First-principles data

## BiSbSeTe2 [R3m], sheet, 1 layer
GLLB-SC results
calculated Eg (direct): 1.649 eV

## (11-20)-oriented La₂Ni₂I surface [#187], film thickness 4.1 Å
r2SCAN results
electron work function: 2.87 eV

## GeSi₅N₈ [#6], neutral N monovacancy (VN) (site 2 of 8), 28-atom supercell, referenced to the pure elements
SevenNet-0 (machine-learned potential) results
ΔEf: 5.32 eV

## Mg₄ZnO₅ [#166], Cl atom occupying an O lattice site (ClO) (site 3 of 3), 1/20 substitution
SevenNet-l3i5 (machine-learned potential) results
substitutional energy: 4.66 eV

## WTi₃C₄ [#166], neutral C self-interstitial (Cᵢ), 32-atom supercell, referenced to the pure elements
r2SCAN+D3(BJ)-ATM results
ΔEf: 4.97 eV

## Mo3Al [Immm], (010) surface, 8.8 Å film
PW91 results
electron work function: 4.46 eV

## SrZnNF [P4/nmm], (100) surface, 3.7 Å film
HSE06@PBE results
calculated Eg (direct): 1.995 eV

## Cu₃Al₂, (001) film, thickness ≈ 10 Å, indexed as {103} in the underlying tetragonal cell, Co substituted for the outermost Al
LDA results
magnetization M: 0.18 μ_B/atom

## KLiHfN₂ [#115]
PBE results
a: 3.774 angstrom
unit-cell parameter c: 6.193 angstrom
density: 4.755 g/cm3
mean nearest-neighbour distance: 2.252 angstrom
average distance from Hf to its 4 nearest neighbors: 2.091 angstrom

## Pt₄NiPdSi₃ [#6]
PBE results
density: 13.39 g/cm3
mean nearest-neighbour distance: 2.411 angstrom
a: 6.363 angstrom
unit-cell parameter b: 3.550 angstrom
unit-cell parameter c: 6.457 angstrom
β angle of the conventional unit cell: 118.9 deg

## (110)-oriented zinc tin antimonide surface [#122], film thickness 8.9 Å
HSE03 results
calculated Eg (direct): 0.945 eV
expt.: bulk ZnSnSb2 (I-42d): band gap 0.4 eV

## Li₂ZnGe [#216]
LDA results
remark: doubtful
electronic density of states near the Fermi level (within about 0.2 eV): 0.032 states/eV per atom

## Fe [I4/mmm], neutral Fe interstitial, under -1% of biaxial strain in the (001) plane, 32-atom cell, from the pure elements
PBE results
remark: doubtful
ΔEf: 4.37 eV

## (11-20)-oriented PbSnSe₂ surface [#166], film thickness 6.4 Å
PBEsol results
surface energy γ: 0.55 J m-2

## MnCr2O4 [F-43m], Sn substituting for Cr, 1 in 8
PBEsol results
a: 8.437 angstrom
doped-site bond distance d_avg, averaged over the 6 nearest neighbours: 2.099 angstrom
relative change in mean atomic volume: 2.758 %

## (11-20)-oriented Pb₅Se₄Te surface [#166], film thickness 8.7 Å
PBEsol results
surface energy γ: 0.35 J m-2

## (11-20)-oriented 2H delafossite copper indium oxide surface, film thickness 6.6 Å
PBE results
remark: doubtful: it includes the strain energy of another functional's geometry
surface energy γ: 0.97 J m-2

## Hf₂Se₃S, sheet
MACE-MPA-0+D3(BJ) (machine-learned potential) results
formation energy: -1.35 eV per atom

## CuBiO₃ [#167]
WC results
electronic density of states near the Fermi level (within about 0.4 eV): 0.599 states/eV per atom

## (11-20)-oriented CdHgSeTe surface [#160], film thickness 6.7 Å
PBEsol results
E_vac − E_CBM: 4.35 eV

## Zr₂Ti₂VN₅ [#44]
PBEsol results
magnetization M: 0.04 μ_B/atom

## HfTa₂Nb₄N₇ [#12], Pb atom occupying a Ta lattice site (PbTa), 1/6 substitution
PBE results
electronic density of states near the Fermi level (within about 0.4 eV): 0.331 states/eV per atom

## CoAl2O4 [Fd-3m], neutral Al vacancy, 28-atom cell, from the pure elements
PBEsol results
remark: doubtful
ΔEf: 7.45 eV

## L10 CoPt
PET-OMat-S (machine-learned potential) results
average volume per atom: 13.4 Å3/atom
expt.: volume 13.34 Å³/atom (diffraction)

## Mg₂PCl [#160], Se atom occupying a Cl lattice site (SeCl), 1/7 substitution
MACE-MPA-0 (machine-learned potential) results
substitutional energy: -0.22 eV

## Ba2PtAuAs2 [P-6m2], (11-20) surface, 4.5 Å film
PBE results
surface energy γ: 0.56 J m-2

## RuNiSi2, (110) film, about 8 Å thick, with Co for the outermost Ru
r2SCAN+rVV10 results
electron work function: 5.06 eV

## aluminum nitride [#216], Si atom occupying a N lattice site (SiN), 1/27 substitution
PBE results
substitutional energy: 8.38 eV

## MnNi2Ge2 [Cmcm], (001) surface, 4.8 Å film
LDA results
remark: doubtful
mean nearest-neighbour distance: 2.307 angstrom
extent of the slab's atomic coordinates along the surface normal: 2.680 angstrom
minimum interatomic distance: 2.255 angstrom

## Zr₃Si₃N₈ [#146], neutral interstitial Cu (Cuᵢ), 28-atom supercell, referenced to the pure elements
PET-OMat-S (machine-learned potential) results
ΔEf: 2.07 eV

## HfZrS4 [P2/m], sheet, 1 layer
PBE+D3(BJ) results
cleavage energy: 0.40 J m-2

## Si₃GeC₂ [#9]
PET-OMat-S (machine-learned potential) results
average volume per atom: 13.4 Å3/atom